MgPb2N6C6O6 (space group R-3, No. 148), constrained to the Ba2MgN6C6O6 lattice / DFT (PBEsol) (remark: without LO-TO splitting) / maximum zone-center phonon frequency (no LO-TO splitting): 1507 cm-1
Ge13C (space group I-4m2, No. 119), -2% (001) biaxial strain / DFT (r2SCAN) (remark: without LO-TO splitting) / maximum zone-center phonon frequency (no LO-TO splitting): 498 cm-1
AgMgBr3 (space group R-3, No. 148), constrained to the MgAgCl3 lattice / DFT (r2SCAN) (remark: without LO-TO splitting) / maximum zone-center phonon frequency (no LO-TO splitting): 329 cm-1
GeO2 (germanium dioxide) (space group Ima2, No. 46), +1% uniaxial strain parallel to [100] / DFT (PBEsol) (remark: without LO-TO splitting) / maximum zone-center phonon frequency (no LO-TO splitting): 955 cm-1 [observed: unstrained GeO2 (rutile, P42/mnm): highest zone-centre phonon 870 cm⁻¹ (B2g Raman)]
Mn3ZnC (space group Pm-3m), +2.4% biaxial strain in the (110) plane, other dimensions held / DFT (r2SCAN) (remark: without LO-TO splitting) / maximum zone-center phonon frequency (no LO-TO splitting): 640 cm-1
wurtzite indium arsenide (space group P63mc, No. 186), uniaxially strained by +2% along [11-20], zero transverse strain / PET-MAD-S 1.6 (machine-learned potential) (remark: without LO-TO splitting) / maximum zone-center phonon frequency (no LO-TO splitting): 204 cm-1 [observed: InAs (P63mc): highest zone-centre phonon 217.2 cm⁻¹ (nanostructure, 78 K, Raman scattering)]
In2AuSrGe (space group I4mm, No. 107), +0.5% uniaxial strain parallel to [110] / PET-OMat-S (machine-learned potential) (remark: without LO-TO splitting) / maximum zone-center phonon frequency (no LO-TO splitting): 182 cm-1
Be2Cd2MgTe5 (space group I-4m2, No. 119) / PET-MAD-S 1.6 (machine-learned potential) (remark: without LO-TO splitting) / maximum zone-center phonon frequency (no LO-TO splitting): 451 cm-1
Ag3Cd2BiO6 (space group C2/m), -3% biaxial strain in the (010) plane, other dimensions held / DFT (r2SCAN) (remark: without LO-TO splitting) / maximum zone-center phonon frequency (no LO-TO splitting): 649 cm-1
TiRuRhGe (space group F-43m) / hybrid DFT (HSE06) (remark: without LO-TO splitting) / maximum zone-center phonon frequency (no LO-TO splitting): 245 cm-1
SrBa2B2O6 (space group R-3m, No. 166) / DFT (PBEsol) (remark: without LO-TO splitting) / maximum zone-center phonon frequency (no LO-TO splitting): 1214 cm-1
PdAgZn2 (space group Fm-3m) / HISS (remark: without LO-TO splitting) / maximum zone-center phonon frequency (no LO-TO splitting): 173 cm-1
VLi2CsO4 (space group I-42m, No. 121) / DFT (r2SCAN) (remark: without LO-TO splitting) / maximum zone-center phonon frequency (no LO-TO splitting): 824 cm-1
ordered Mo1.5W0.5N (space group Pmm2, No. 25), -1% uniaxial strain parallel to [001] / DFT (r2SCAN) (remark: without LO-TO splitting) / maximum zone-center phonon frequency (no LO-TO splitting): 592 cm-1
Zn5Hg2S4Se3 (space group R3m, No. 160) / PET-OMAD-S (machine-learned potential) (remark: without LO-TO splitting) / maximum zone-center phonon frequency (no LO-TO splitting): 323 cm-1
NiFePt2Ca4N2 (space group I4/mmm, No. 139) / DFT (PBEsol) (remark: without LO-TO splitting) / maximum zone-center phonon frequency (no LO-TO splitting): 873 cm-1
Pd5GeP (space group P4/mmm) / SevenNet-0 (machine-learned potential) (remark: without LO-TO splitting) / maximum zone-center phonon frequency (no LO-TO splitting): 284 cm-1
GaIn6P7 (space group R3m, No. 160) / DFT (PBEsol) (remark: without LO-TO splitting) / maximum zone-center phonon frequency (no LO-TO splitting): 357 cm-1
SnCaS2 (space group P4/mmm, No. 123) / PET-OMat-S (machine-learned potential) (remark: without LO-TO splitting) / maximum zone-center phonon frequency (no LO-TO splitting): 197 cm-1
MnSc2S2Se2 (space group P1) / DFT (r2SCAN) (remark: without LO-TO splitting) / maximum zone-center phonon frequency (no LO-TO splitting): 342 cm-1
GaCoS (space group Pmn21, No. 31), constrained to the IrGaS lattice / PET-OMat-S (machine-learned potential) (remark: without LO-TO splitting) / maximum zone-center phonon frequency (no LO-TO splitting): 339 cm-1
ZnIrLa (space group P-6m2, No. 187) / PET-MAD-S 1.6 (machine-learned potential) (remark: without LO-TO splitting) / maximum zone-center phonon frequency (no LO-TO splitting): 198 cm-1
PbSn2GeSe2Te2 (space group Pm, No. 6), -1.6% (001) biaxial strain / r2SCAN+rVV10 (remark: without LO-TO splitting) / maximum zone-center phonon frequency (no LO-TO splitting): 196 cm-1
KTaO3 (space group Pm-3m), +1.2% shear strain between [001] and [110] / rev-vdW-DF2 (remark: without LO-TO splitting) / maximum zone-center phonon frequency (no LO-TO splitting): 536 cm-1 [observed: unstrained KTaO3 (Pm-3m): highest zone-centre phonon 543 cm⁻¹ (powder, 300 K, infrared reflectivity)]